Task: estimate the DFT (LDA) result for orthorhombic Au2MgLi (Cmmm).
Answer: computed VBM–CBM gap 0.00 eV

Task: estimate the TM result for trigonal VMgCaI6 (P312) (+2% (0001) biaxial strain).
Answer: net magnetic moment μ 0.33 μ_B/atom

Task: estimate the SCAN+rVV10 result for tetragonal Cu2Be (I4/mmm).
Answer: mean atomic volume 9.9 Å³ per atom

Q: What does DFT (r2SCAN) give for ScAgSSe (Cm)?
A: The softest optical mode frequency at q = 0 (negative if unstable) is 51.88 cm^-1.

Task: estimate the PBEsol+U result for tetragonal Zr2N2O (I4/mmm).
Answer: computed VBM–CBM gap 1.48 eV

Task: estimate the HISS result for rhombohedral MoTa2N3 (R32) (+2% strain along the [0001] axis, no transverse cell relaxation) (remark: without LO-TO splitting).
Answer: highest phonon wavenumber at q = 0 (without LO–TO splitting) 604 cm^-1

Task: estimate the DFT (r2SCAN) result for orthorhombic Pt5Fe (Cmmm).
Answer: net magnetic moment μ 0.87 μ_B/atom

Q: What does BEEF-vdW give for orthorhombic SnCdCu2Se2Te2 (Fmm2)?
A: The E_form is -0.28 eV atom⁻¹.

Q: What does DFT-PBEsol give for monoclinic PNO (Cc) (remark: without LO-TO splitting)?
A: The highest phonon wavenumber at q = 0 (without LO–TO splitting) is 1277 cm^-1.

Q: What does DFT-PBEsol give for hexagonal TiB2?
A: The mean atomic volume is 8.4 Å³ per atom.
In the lab, it shows a volume of 8.55 Å³/atom (diffraction).

Q: What does DFT (r2SCAN) give for cubic Ir7W (Fm-3m)?
A: The computed VBM–CBM gap is 0.00 eV.

Task: estimate the rSCAN result for trigonal In6P2AsSb3 (P3m1).
Answer: computed VBM–CBM gap 0.00 eV

Q: What does hybrid DFT (HSE06) give for orthorhombic InPrSe2 (Amm2)?
A: The net magnetic moment μ is 0.50 μ_B/atom.

Task: estimate the GFN1-xTB (tight binding) result for 2H-SiC (ε_[0001] = -1.5%, uniaxial).
Answer: ΔE vs. the undeformed cell 3.610 meV/atom and stress along the uniaxial loading direction (positive for tension) -6.822 GPa

Q: What does PBEsol+DMFT give for tetragonal ordered TaW0.5Mo0.5 (P4/mmm)?
A: The maximum long-time d-shell magnetic moment in the paramagnetic phase is 0.088 μB, the highest instantaneous on-site magnetic moment of the d electrons is 1.726 μB and the quasiparticle mass renormalisation is 1.032.

Task: estimate the HSE06+BSE result for B3 AlP ((111) plane strained biaxially by +3%, remaining dimensions unchanged).
Answer: n(589 nm) with excitonic effects 3.204
When unstrained AlP (zincblende, F-43m) is measured, the refractive index is 3 (298 K).

Task: estimate the r²SCAN+rVV10 result for Sc2SeS (P63/mmc).
Answer: computed VBM–CBM gap 0.00 eV

Task: estimate the MACE-MPA-0 (machine-learned potential) result for cubic Al2Ti6N (Fm-3m).
Answer: softest optical mode frequency at q = 0 (negative if unstable) 137.9 cm^-1

Task: estimate the DFT-PBEsol result for trigonal RhBaAsO6 (P312) (remark: without LO-TO splitting).
Answer: highest phonon wavenumber at q = 0 (without LO–TO splitting) 680 cm^-1

Q: What does r²SCAN+D3(BJ) give for orthorhombic CuGeO3 (Pmma) (+0.5% biaxial strain in the (001) plane) (remark: not the ground state)?
A: The highest spin moment of any atom is 0.713 μB, the ΔE vs. the undeformed cell is 0.337 meV/atom and the mean in-plane stress σ∥ (positive = tensile) is 0.917 GPa.

Q: What does r²SCAN+rVV10 give for Hf2InS (R3m)?
A: The mean atomic volume is 19.7 Å³ per atom.

Task: estimate the hybrid DFT (HSE06) result for MoPt2Au2 (P-3m1) (+2% uniaxial strain along [1-100]) (remark: without LO-TO splitting).
Answer: highest phonon wavenumber at q = 0 (without LO–TO splitting) 242 cm^-1

Q: What does DFT-PBEsol give for rhombohedral CuAgF6 (R-3) (+1.2% (11-20) biaxial strain)?
A: The softest optical mode frequency at q = 0 (negative if unstable) is 78.87 cm^-1.

Q: What does PET-OMat-S (machine-learned potential) give for orthorhombic Ag2SiSTe2 (Cmc2_1)?
A: The B0 is 40 GPa.

Q: What does B1WC give for trigonal KCsPH (P3m1)?
A: The mean atomic volume is 30.4 Å³ per atom.

Task: estimate the vdW-DF3-opt1 result for orthorhombic AlAuS2 (Pccm).
Answer: orientationally averaged effective hole mass (harmonic average) 0.301 m_0

Task: estimate the optB88-vdW result for tetragonal AgLi2AsS4 (I-42m) ((100) plane strained biaxially by +4.5%, remaining dimensions unchanged).
Answer: computed direct gap Eg,dir 1.654 eV

Task: estimate the hybrid DFT (HSE06) result for Ba2NiSi3 (Pmm2).
Answer: E_form -0.44 eV atom⁻¹

Task: estimate the PET-MAD-S 1.6 (machine-learned potential) result for Sc6As3TeSe2 (C2/m).
Answer: mean atomic volume 21.3 Å³ per atom

Q: What does hybrid DFT (HSE06) give for monoclinic Sr2Ba2AsSe2I (P2/m)?
A: The mean atomic volume is 36.2 Å³ per atom.

Q: What does DFT (r2SCAN) give for tetragonal CuSrO2 (+1.6% (001) biaxial strain) (remark: without LO-TO splitting)?
A: The highest phonon wavenumber at q = 0 (without LO–TO splitting) is 459 cm^-1.
In experiments on unstrained CuSrO2 (Cmcm), the highest zone-centre phonon is 580 cm⁻¹ (single crystal, polarized far-infrared reflectivity fit).

Task: estimate the DFT (r2SCAN) result for hexagonal Pd2Te (P6_3/mmc).
Answer: average DOS within approximately ±0.2 eV of the Fermi level 0.593 states/eV per atom, direction-averaged Drude plasma frequency 6.125 eV, ħω_p,ab 5.936 eV, c-axis Drude plasma frequency 6.487 eV, (ρλ)_avg over directions 9.500 10⁻¹⁶ Ω m² and ρλ figure of merit for basal-plane transport 10.32 10⁻¹⁶ Ω m²